Calculated properties

Task: estimate the DFT-PBE result for willemite-II Si3N4 (I-43d).
Answer: atomic volume 9.8 Å³ per atom
When Si3N4 (P63/m) is measured, the volume is 10.39 Å³/atom (200 K, diffraction).

Q: What does MACE-MPA-0+D3(BJ) (machine-learned potential) give for BaPbHf2O6 (Pmm2) (ε_[001] = +1.6%, uniaxial)?
A: The strain-induced change in total energy is 2.497 meV per atom and the uniaxial stress (tension positive) is 3.269 GPa.

Task: estimate the DFT-PBE result for HfMoN2 (P-6) (remark: doubtful: it includes the strain energy of another functional's geometry).
Answer: formation energy per atom -1.03 eV/atom

Q: What does DFT-PBE give for MgZn2O3 (P-3m1) (at 12 GPa)?
A: The cell parameter a is 2.984 angstrom, the lattice parameter c is 7.288 angstrom, the ρ is 5.998 g/cm3, the mean distance to the closest neighbouring atom is 2.098 angstrom, the smallest first-neighbour distance of magnesium is 2.077 angstrom and the longest Mg bond length in the first coordination shell is 2.077 angstrom.

Task: estimate the DFT-r2SCAN result for MgCd4Zn3O8 (Pm) (+2.4% strain along [001], no Poisson relaxation).
Answer: calculated minimum direct band gap 0.653 eV

Q: What does PET-OMAD-S (machine-learned potential) give for YAlN2 (P-4m2) (Pm ordering, 67% unlike pairs)?
A: The atomic volume is 13.8 Å³ per atom.

Q: What does SevenNet-l3i5 (machine-learned potential) give for PtPd2NiSi4 (Pm) (biaxially strained by -1.5% in the (001) plane)?
A: The atomic volume is 14.3 Å³ per atom.

Task: estimate the DFT-r2SCAN result for CoFe (R-3m) (relaxed from R-3m).
Answer: net magnetization 2.28 μB per atom
As measured, CoFe (Pm-3m) has a saturation moment per atom of 2.42 μB (ordered alloy).

Task: estimate the MACE-MPA-0 (machine-learned potential) result for Ru4Ge3Sn (R3) (+2.4% biaxial strain in the (0001) plane, other dimensions held).
Answer: strain-induced change in total energy 19.02 meV per atom and average of the two in-plane principal stresses (tension taken as positive) 7.596 GPa

Task: estimate the DFT (LDA) result for CuIn (R-3m).
Answer: atomic volume 16.6 Å³ per atom

Q: What does HSE06@PBE give for LaY5O9 (Cm) (+1.6% biaxial strain in the (001) plane)?
A: The calculated energy band gap is 5.64 eV.

Task: estimate the DFT-PBE result for Mg2PCl (R3m) (biaxially strained by +1.2% in the (0001) plane) (remark: without LO-TO splitting).
Answer: maximum zone-center phonon frequency (no LO-TO splitting) 388 1/cm

Q: What does DFT-PBE give for CoNiCu2 (Pmm2)?
A: The cell parameter a is 2.491 angstrom, the b-axis length is 4.227 angstrom, the lattice parameter c is 4.362 angstrom, the ρ is 8.846 g/cm3, the mean distance to the closest neighbouring atom is 2.491 angstrom and the smallest first-neighbour distance of cobalt is 2.491 angstrom.

Task: estimate the DFT-PBE result for Ba4Bi2PN (Amm2) (remark: doubtful).
Answer: near-Fermi-level density of states (DOS, window half-width ≈ 0.2 eV) 0.430 states/eV per atom

Task: estimate the DFT-r2SCAN result for B2 CsCl (biaxially strained by +1.5% in the (110) plane).
Answer: strain-induced change in total energy 1.502 meV per atom and average of the two in-plane principal stresses (tension taken as positive) 0.482 GPa

Task: estimate the DFT-r2SCAN result for TaNb4N5 (Cm) (biaxially strained by -1.5% in the (001) plane).
Answer: longest Nb bond length in the first coordination shell 2.259 angstrom and ε⊥ (normal to the (001) plane) 0.952 %

Task: estimate the DFT-r2SCAN result for Cd4Zn2S5Te (P3m1) (remark: doubtful: it includes the strain energy of another functional's geometry).
Answer: formation energy per atom -0.76 eV/atom

Q: What does SCAN give for MnZnO2 (Cm)?
A: The net magnetization is 0.00 μB per atom.

Task: estimate the DFT-PBEsol result for BaCaTi2O6 (Fm-3m) (remark: doubtful).
Answer: hole eff. mass (directional harmonic avg.) 1.133 mₑ

Task: estimate the PBE+D3(BJ) result for HfSnSSe3 (P3m1) (at 3 GPa).
Answer: cell parameter a 3.685 angstrom, lattice parameter c 11.47 angstrom, ρ 6.967 g/cm3, mean distance to the closest neighbouring atom 2.632 angstrom, smallest first-neighbour distance of selenium 2.650 angstrom and longest Se bond length in the first coordination shell 2.673 angstrom

Q: What does DFT-PBE give for Li2ZrMoO6 (R3)?
A: The hole eff. mass (directional harmonic avg.) is 2.145 mₑ.

Q: What does GFN1-xTB (tight binding) give for SiGe (R3m) ((11-20)-plane biaxial strain: +1%, cell clamped out of plane) (remark: doubtful: the gap is so narrow that the bands may be inverted)?
A: The hole eff. mass (directional harmonic avg.) is 0.163 mₑ.

Q: What does DFT-PBEsol give for ScIn3O6 (R3) (ε_[0001] = -2%, uniaxial)?
A: The cell parameter a is 5.493 angstrom, the lattice parameter c is 14.22 angstrom, the ρ is 6.510 g/cm3, the mean distance to the closest neighbouring atom is 2.101 angstrom, the smallest first-neighbour distance of indium is 2.124 angstrom and the longest In bond length in the first coordination shell is 2.269 angstrom.

Task: estimate the DFT-r2SCAN result for Nb4AsP3 (C2).
Answer: cell parameter a 4.763 angstrom, b-axis length 11.52 angstrom, lattice parameter c 4.763 angstrom, ρ 6.857 g/cm3, mean distance to the closest neighbouring atom 2.545 angstrom and conventional unit-cell parameter β 90.40 deg

Task: estimate the DFT-PBEsol result for Au3In2 (C2/m).
Answer: mean bond length between the In site and its 12 nearest neighbours 3.075 angstrom

Task: estimate the LAK result for Li8HfO6 (R-3) (at 2.5 GPa) (remark: doubtful).
Answer: conduction-band effective mass 1.57 mₑ

Q: What does DFT-PBE give for cubic PbTiO3 (Pm-3m)?
A: The calculated minimum direct band gap is 1.708 eV.

Task: estimate the DFT-PBE result for Zn2GaSi (Fm-3m) (at 4 GPa).
Answer: cell parameter a 6.332 angstrom, ρ 5.979 g/cm3, mean distance to the closest neighbouring atom 2.742 angstrom, smallest first-neighbour distance of zinc 2.742 angstrom, longest Zn bond length in the first coordination shell 2.742 angstrom and volumetric strain -5.388 %

Task: estimate the DFT-PBE result for AgInPCl (P3m1) (+4.5% biaxial strain in the (10-10) plane, other dimensions held).
Answer: calculated minimum direct band gap 0.567 eV

Task: estimate the SevenNet-0 (machine-learned potential) result for TaZrSe2 (P-6m2) (remark: without LO-TO splitting).
Answer: maximum zone-center phonon frequency (no LO-TO splitting) 244 1/cm

Task: estimate the MACE-MPA-0 (machine-learned potential) result for Hf4CoIr3Sb4 (P-43m) (ε_[111] = -1.5%, uniaxial).
Answer: strain-induced change in total energy 2.494 meV per atom and uniaxial stress (tension positive) -2.583 GPa

Task: estimate the DFT-r2SCAN result for LuOs3B2 (P6/mmm) (+1.6% biaxial strain in the (10-10) plane, other dimensions held).
Answer: near-Fermi-level density of states (DOS, window half-width ≈ 0.2 eV) 0.531 states/eV per atom, strain-induced change in total energy 12.77 meV per atom and average of the two in-plane principal stresses (tension taken as positive) 9.332 GPa